DFT results

laitakarite (Bi4Se3) (space group R-3m) (+2.4% uniaxial strain along [11-20], other dimensions held) was studied in r2SCAN+D3(BJ), where its energy relative to the unstrained structure equals 4.349 meV atom⁻¹ and its applied uniaxial stress (σ > 0 for tension) equals 1.849 GPa.

Within MACE-MPA-0 (machine-learned potential), IrCaSr$_{2}$Se$_{6}$ (space group P2$_{1}$/c, #14) is found to have a polycrystalline shear modulus in the Voigt-Reuss-Hill approximation of 9.04 GPa, a polycrystalline Young's modulus (Hill) of 24.90 GPa, a ν$_{VRH}$ of 0.377, a longitudinal sound velocity v$_{l}$ (polycrystalline) of 2.910 km/s, a shear sound speed (polycrystalline) of 1.293 km/s and a Θ$_{D}$ (elastic) of 144.7 K.

ZnSrSi (space group P-6m2, #187) (keeping the LaZnSi lattice) was studied in r2SCAN, where its bulk modulus B equals 68 GPa.

Within LDA, PbInSb (space group P6$_{3}$mc, #186) (keeping the InSnSb lattice) is found to have a density of states N(E) averaged over approximately E$_{F}$ ± 0.2 eV of 0.396 states/eV per atom.

Pb$_{4}$Zn$_{2}$I$_{11}$Br (space group Pm, #6) was studied in rVV10, where its average of the 6 shortest interatomic distances from the Zn site equals 3.206 Å.

Al$_{2}$NP (space group Pmma, #51) was studied in HSEsol (remark: doubtful: the cells may differ in a second way, such as a distortion that only some of them made, so their differences needn't come from the stated change), where its calculated band gap equals 1.03 eV.

Within HSE06, InGa4N5 (space group Cm) is found to have a calculated band gap of 2.26 eV. Experimentally, InGa4N5 (alloy, P63mc) has a band gap of 2.58 eV (film, 51 nm, band-edge photoluminescence peak).

Ga$_{2}$Ir$_{2}$Fe$_{2}$TiZr (space group P-4m2, #115) was studied in LDA (remark: doubtful: it includes the strain energy of another functional's geometry), where its ΔH$_{f}$ equals -0.61 eV per atom.